rock-salt PbSe, without spin polarization | rev-vdW-DF2 | calculated density: 8.08 g/cc; vs measured: PbSe (clausthalite, cubic, Fm-3m): density = 8.1 g/cm³ (single crystal)
CdGa$_{4}$As$_{4}$S [R3m, rhombohedral] | TASK | calculated TASK lowest direct band gap minus fundamental band gap: 0.00 eV
Ba$_{3}$In$_{2}$O$_{6}$ [I4/mmm, tetragonal] | r2SCAN meta-GGA | calculated density: 6.40 g/cc | decomposition energy ΔE$_{d}$ (compound minus competing phases): -16 meV/atom | energy of cohesion: 4.94 eV atom⁻¹
NbI$_{2}$Br$_{2}$ [Immm, orthorhombic] | HSE06+D3 | calculated band gap: 1.66 eV
CuMg$_{14}$ZnO$_{16}$ [Cmmm, orthorhombic] | r2SCAN+U | shear modulus μ: 123 GPa | Young modulus: 296 GPa
Ag7Te3S [R3m] | r2SCAN+rVV10, with independent particles | film k at 365 nm: 1.47 | n$_{film}$(365 nm): 3.15
Ge2S3 [C2] | r2SCAN+D4 | magnetic moment per atom: 0.00 Bohr magnetons per atom
AgZnGaS$_{3}$ [Cm, monoclinic] | HSE06 hybrid DFT | valence-band N$_{v}$*K* at the HSE06 level: 3.5 | HSE06 hole effective mass along the lightest direction: 0.39 mₑ | m$_{h}$* in the heaviest direction (HSE06): 10.82 mₑ | smallest HSE06-calculated vertical energy distance from the hole band to the next band near the VB edge: 0.52 eV | assured hole complexity factor calculated with the HSE06 hybrid functional: 3.0 | assured m*$_{DOS}$,h (HSE06): 2.00 mₑ
NaEr$_{4}$Ge$_{4}$ [Pnma, orthorhombic], (111) surface plane | r2SCAN meta-GGA | surface energy σ: 1.16 J m⁻²
CuHgInTe$_{3}$ [Cc, monoclinic] | HSE06+D3 | mean atomic volume: 30.4 A^3/atom
NaZn$_{2}$GaSe$_{4}$ [I$\bar{4}$2m, tetragonal], (001) surface plane | r2SCAN meta-GGA | surface energy σ: 0.45 J m⁻²
Ti$_{3}$Mo$_{2}$ [I4/mmm, tetragonal] | r2SCAN+rVV10 | principal plasma energy ratio ħω_p,mid/ħω_p,max: 1 | α$_{sol}$ (flat surface): 36 % | T$_{vis}$ (daylight, 10 nm thick film): 20 % | quasi-static Q$_{LSPR}$ (−ε$_{1}$/ε$_{2}$) at 633 nm: 0.10 | reflectance at 633 nm: 59 % | difference in %R between polarizations (λ = 633 nm): 6 points
RuSbS [P2$_{1}$/c, monoclinic] | r2SCAN+rVV10 | bulk modulus B$_{0}$: 148 GPa
alpha-Ga$_{2}$O$_{3}$ | HSE06 with independent particles, at long wavelengths | static-limit birefringence Δn(0) at the HSE06 independent-particle level: 0.025 | zero-frequency refractive index n(0) from HSE06 bands in the IPA: 1.89; vs measured: Ga2O3 (R-3c): refractive index = 2.01 (film, 269 nm, at 633 nm, spectroscopic ellipsometry)
Sn$_{3}$Se$_{3}$S [P2$_{1}$/m, monoclinic] | r2SCAN+rVV10 | magnetic moment per atom: 0.00 Bohr magnetons per atom
InVO4 [Cmcm] | DD-r2SCANH with spin-orbit coupling | calculated band gap: 5.88 eV